Computed values

Within GFN1-xTB (tight binding), orthorhombic Ga₂Al₃As₅ (Imm2) is found to have a mean atomic volume of 23 Å³ per atom.
triclinic AlInGa₄P₄Sb₂ (P1) was studied in vdW-DF-C09, where its E_f equals -0.3 eV atom⁻¹.
monoclinic wolframite scandium orthoniobate was studied in DFT (LDA), where its E_f equals -3.5 eV atom⁻¹.
Within DFT (PBEsol), SrCdF4 (I41/a) is found to have a theoretical density of 5.240 g/cm3, an average nearest-neighbour interatomic distance of 2.285 Å, a unit-cell parameter a of 5.592 Å, a c lattice constant of 11.19 Å and a Cd-site bond length averaged over the 4 nearest neighbours of 2.251 Å.
Within hybrid DFT (HSE06), trigonal CsKNa₂Te₂ (P3̄m1) is found to have a calculated minimum direct band gap of 2.828 eV.
Within PET-OMAD-S (machine-learned potential), tetragonal Cd₃Pt₄Li (I4/mmm) (on the lattice of Cd3Pt4In) (remark: without LO-TO splitting) is found to have an ω_max(Γ) of 322 cm-1.
orthorhombic Ti₂IrRh₃Sn₂ (C222) was studied in PET-MAD-S 1.6 (machine-learned potential), where its mean atomic volume equals 16 Å³ per atom.
Within DFT (r2SCAN), orthorhombic Nb₃Pd (Cmmm) is found to have an E_f of -0.2 eV atom⁻¹.
tetragonal SrCa₃Hg₂Ge₂ (P4̄m2) was studied in DFT (PBEsol), where its polycrystalline shear modulus in the Voigt-Reuss-Hill approximation equals 31.40 GPa, its polycrystalline Young's modulus (Hill) equals 76.23 GPa, its highest Γ-point phonon frequency of the simulation cell equals 195.1 cm-1, its mixing energy relative to Sr₂HgGe and Ca₂HgGe in the Fm3̄m structure equals 6.221 meV/atom, its Poisson's ratio (Hill) equals 0.214 and its longitudinal acoustic velocity (polycrystalline average) equals 3.752 km s⁻¹.
Within MACE-MPA-0 (machine-learned potential), Sr2NiCuSb2 (P-6m2) is found to have an elastic stiffness coefficient c44 of 28.86 GPa, a Poisson's ratio (Hill) of 0.251, a longitudinal acoustic velocity (polycrystalline average) of 3.902 km s⁻¹, a S-wave velocity of the polycrystalline material of 2.249 km s⁻¹ and a Debye temperature from elastic constants of 251.1 K.
tetragonal MgHf₂Zr (P4mm) was studied in DFT (LDA), where its E_f equals 0.0 eV atom⁻¹.
monoclinic K₄Pd₂SO₅ (Cm) was studied in DFT (PBEsol) (remark: doubtful), where its m_e* equals 4.06 mₑ.
zinc-blende SiGe (F-43m) (+3.6% shear strain between [001] and [110]) was studied in DFT (PBEsol), where its calculated minimum direct band gap equals 1.346 eV.
Within DFT (PBEsol), tetragonal SrCaMo₂O₈ (I4̄) is found to have an optical birefringence (extraordinary minus ordinary) of 0.010.
monoclinic SO₂ (sulfur(IV) oxide) (P2₁) (at 1.5 GPa) was studied in r2SCAN+D3(BJ) (remark: without LO-TO splitting), where its ω_max(Γ) equals 1314 cm-1. Experimentally, SO2 (Aea2) at ambient pressure has a highest zone-centre phonon of 1322 cm⁻¹ (infrared absorption).
Within SOGGA11, monoclinic Ga₂AlPAs₂ (Cm) is found to have a mean atomic volume of 22 Å³ per atom.